DFT results

crystal; symmetry; expt.; theory; result
InTe; R3m; InTe (tetragonal TlSe-type, I4/mcm): band gap = 0.4 eV (77 K, scanning tunnelling spectroscopy); HSEsol; computed electronic band gap 0.75 eV
germanium disulfide; P4₂/nmc, tetragonal; GeS2 (amorphous): shear modulus = 8.9 GPa, Young's modulus = 20 GPa; PBE+D3(BJ); "Voigt–Reuss–Hill shear modulus 18.39 GPa; isotropic Young's modulus in the Voigt–Reuss–Hill (VRH) scheme 46.66 GPa; total-energy difference E − E_I4̄2d 21.20 meV atom⁻¹"